Computed values

Pt$_{4}$Ag [R-3m, rhombohedral] | HISS | cell volume per atom: 15 Å³ per atom
SNF [P-42$_{1}$c, tetragonal], at 2 GPa | DD-r²SCANH | calculated smallest direct gap: 6.683 eV
BaAg4As2 [R-3m] | LDA | cell volume per atom: 20 Å³ per atom
K2Mg2SbP [P4mm], 1 + 1 superlattice | PBEsol | ΔH$_{f}$: -0.6 eV per atom
Sc$_{3}$ZnO [P6$_{3}$/m, hexagonal] | r²SCAN (remark: doubtful) | electron-phonon resistivity at 300 K: 174 μΩ·cm
Sr$_{2}$Si$_{3}$Al$_{5}$ [P-4m2, tetragonal] | r²SCAN (remark: doubtful) | density of states N(E) averaged over approximately E$_{F}$ ± 0.2 eV: 0.366 states/eV per atom
TaAl$_{2}$ [P4/mmm, tetragonal] | PBEsol | cell volume per atom: 21 Å³ per atom
ordered Ga$_{0.2}$Al$_{0.8}$As$_{0.8}$P$_{0.2}$ [I-4m2, tetragonal] | PBEsol | static k value: 12
TlCu$_{3}$Se$_{2}$ [C2/m, monoclinic] | r²SCAN | cell volume per atom: 20 Å³ per atom
yellow mercury diiodide [Cmc2$_{1}$, orthorhombic] | DD-PBE0 | calculated bandgap: 3.9 eV [lab value: band gap 2.39 eV (β)]
Zr$_{2}$Pt$_{2}$AlSb [I-42d, tetragonal] | LDA | calculated bandgap: 1.1 eV
Sc$_{2}$Co$_{3}$Ga [R-3m, rhombohedral] | HSE06 | bulk modulus B$_{0}$: 148 GPa
Ba$_{2}$CuO$_{3}$ [Immm, orthorhombic] | HSE06 | density of states N(E) averaged over approximately E$_{F}$ ± 0.4 eV: 0.104 states/eV per atom | highest zone-center phonon frequency of the computed cell: 463.9 cm⁻¹
Y2HfIn3 [P4/mmm], on the lattice of Sc2HfIn3 | PBEsol | ρ × λ parallel to the c axis: 28.17 10⁻¹⁶ Ω m²
ordered Mg$_{0.25}$Hg$_{0.5}$Zn$_{0.25}$Te [P-4m2, tetragonal], on the lattice of CdHg2ZnTe4 | r²SCAN (remark: without LO-TO splitting) | ω$_{max}$(Γ): 267 cm⁻¹
AgCu$_{2}$Al$_{4}$ [I4/mmm, tetragonal] | PBEsol (remark: without LO-TO splitting) | ω$_{max}$(Γ): 360 cm⁻¹
ordered AgIn$_{0.5}$Ga$_{0.5}$S$_{2}$ [I-4, tetragonal] | PBEsol (remark: without LO-TO splitting) | ω$_{max}$(Γ): 336 cm⁻¹
Sr3SbBr3 [Pm-3m] | SG4 | bulk modulus B$_{0}$: 28 GPa
lithium zinc orthophosphate [I-4, tetragonal], -0.5% uniaxial strain along [100] | optB88-vdW+U | cell volume per atom: 12 Å³ per atom [lab value: unstrained LiZnPO4 (Cc): volume 11.97 Å³/atom (diffraction)]
paramontroseite vanadium(IV) oxide, +2.4% biaxial strain in the (010) plane, other dimensions held | r²SCAN | magnetic moment: 0.3 Bohr magnetons per atom
LiNa2CuO2 [I4/mmm] | PBEsol | Θ$_{D}$ (elastic): 438.7 K
La$_{6}$InAgZn$_{4}$ [I4/mmm, tetragonal] | PBEsol (remark: without LO-TO splitting) | ω$_{max}$(Γ): 138 cm⁻¹
ZrTiOSe [P-6m2] | MACE-MPA-0 (machine-learned potential) | G$_{VRH}$: 62.62 GPa | aggregate Young's modulus Y (VRH): 165.9 GPa | second-order elastic constant C$_{11}$: 208.4 GPa | second-order elastic constant C$_{12}$: 114.5 GPa | second-order elastic constant C$_{13}$: 132.0 GPa | second-order elastic constant C$_{33}$: 264.4 GPa
Sc$_{2}$AsTe [R3m, rhombohedral] | r²SCAN+SOC | ΔH$_{f}$: -1.5 eV per atom
CuPt7Ge2 [Cm] | PBEsol (remark: doubtful) | density of states N(E) averaged over approximately E$_{F}$ ± 0.2 eV: 0.506 states/eV per atom
Heusler NbCo$_{2}$Al [Fm-3m, cubic], +0.8% biaxial strain in the (001) plane | r²SCAN+SOC | calculated bandgap: 0.0 eV
Mg2RuSn [P63/mmc] | MACE-MPA-0 (machine-learned potential) (remark: without LO-TO splitting) | ω$_{max}$(Γ): 255 cm⁻¹
Bi$_{2}$S$_{2}$Te [C2/m, monoclinic] | SevenNet-l3i5+D3(BJ) (machine-learned potential) | highest zone-center phonon frequency of the computed cell: 241.2 cm⁻¹
HfPdZn$_{2}$ [F-43m, cubic] | HSE06 | calculated bandgap: 0.0 eV
Sc3C2 [R-3m] | r²SCAN (remark: doubtful) | unscreened plasma frequency along c: 0.200 eV | ρ × λ parallel to the c axis: 3712 10⁻¹⁶ Ω m²
ScRhNiCd [F-43m, cubic] | r²SCAN | ΔH$_{f}$: -0.5 eV per atom
MgAl2O4 [Cmcm], +1.5% uniaxial strain along [100] | PET-OMAD-S (machine-learned potential) | E$_{strained}$ − E$_{unstrained}$: 2.622 meV/atom | uniaxial tensile stress (negative in compression): 6.441 GPa